Simulation summary

| formula | space group | functional | remark | E_f [eV atom⁻¹] | measured |
|---|---|---|---|---|---|
| rhombohedral Pb3La4 | No. 148 | DFT-PBEsol | - | -0.61 | Pb3La4 (I-43d): formation enthalpy -0.724 eV per atom (give or take 0.022, at 300 K, by direct isoperibol calorimetry) |
| monoclinic CaSr5O6 | No. 12 | r²SCAN+D4 | doubtful: it includes the strain energy of another functional's geometry | -3.07 | - |
| tetragonal AlZn2NaSe4 | No. 121 | PET-OMat-S (machine-learned potential) | - | -0.84 | - |
| tetragonal NiCs2F4 | No. 139 | OFR2 | doubtful: it includes the strain energy of another functional's geometry | -2.40 | - |
| hexagonal Al2InC | No. 194 | rMS-RPBEl | - | -0.02 | - |
| tetragonal Al2NiFe | No. 123 | MS0 | - | -0.57 | AlFe0.5Ni0.5 (alloy, Pm-3m): formation enthalpy -89 kJ/mol (high-temperature direct synthesis calorimetry) |
| V6Ga2C | P4/mmm | PET-OMat-S (machine-learned potential) | - | -0.29 | - |
| orthorhombic AlZr3S | No. 63 | DFT-HSE06 | - | -1.01 | - |
| orthorhombic TaTiVSi3 | No. 44 | DFT-r2SCAN | - | -0.16 | - |
| Li4CuBr5 | R3m | DFT (LDA) | - | -1.66 | - |
| tetragonal Zn3Cr | No. 139 | DFT-HSE06 | - | 0.00 | - |
| rhombohedral WMoTl2BaO8 | No. 160 | DFT-HSE06 | - | -2.07 | - |
| orthorhombic Sn2Hg2AsSb3 | No. 38 | SevenNet-l3i5 (machine-learned potential) | - | 0.02 | - |
| monoclinic C4H3OsO4P | No. 9 | r²SCAN+rVV10 | - | -0.52 | - |
| tetragonal Ru3Nb | No. 139 | DFT (LDA) | doubtful: it includes the strain energy of another functional's geometry | -0.06 | - |
| orthorhombic C2N2Se3 | No. 62 | DFT (LDA) | doubtful: it includes the strain energy of another functional's geometry | 0.53 | - |
| trigonal AsS | No. 164 | rev-vdW-DF2 | - | -0.17 | AsS (β, realgar): formation enthalpy -31 kJ/mol (298.15 K) |
| trigonal InBN2 | No. 164 | DFT-r2SCAN | doubtful: it relaxed to a cell whose proportions differ from the given one's by over 8% | 0.40 | - |
| tetragonal Mo6WNb | No. 123 | PET-OMat-S (machine-learned potential) | - | -0.04 | - |
| GeIrF6 | P3 | SevenNet-0 (machine-learned potential) | - | -1.73 | - |
| rhombohedral Ru3Se4 | No. 166 | rev-vdW-DF2 | - | 0.06 | - |
| tetragonal CrSrLi2O4 | No. 121 | OFR2 | - | -2.31 | - |
| orthorhombic Ge3Si3C4 | No. 44 | DFT-r2SCAN | - | 0.30 | - |
| tetragonal SnGaLa4Ge4 | No. 83 | PET-OMat-S (machine-learned potential) | - | -0.78 | - |
| cubic ReCs2Cl6 | No. 225 | MACE-MPA-0 (machine-learned potential) | - | -1.48 | - |
| tetragonal Y2SrCl8 | No. 123 | vdW-DF-C09 | - | -2.64 | - |
| orthorhombic Cu2Ge2SSe3 | No. 65 | DFT-r2SCAN | - | -0.10 | - |
| orthorhombic Pt4CoFe5 | No. 65 | mBEEF | doubtful: it includes the strain energy of another functional's geometry | -0.34 | - |
| tetragonal BiIn2CuSe2 | No. 119 | r²SCAN+SOC | - | -0.32 | - |
| cubic RuNb3 | No. 223 | DFT-r2SCAN | - | -0.25 | - |
| tetragonal Au4Ge | No. 87 | AM05 | doubtful: it includes the strain energy of another functional's geometry | 0.03 | - |
| orthorhombic Cd4CaBaAs4 | No. 65 | SCAN | - | -0.58 | - |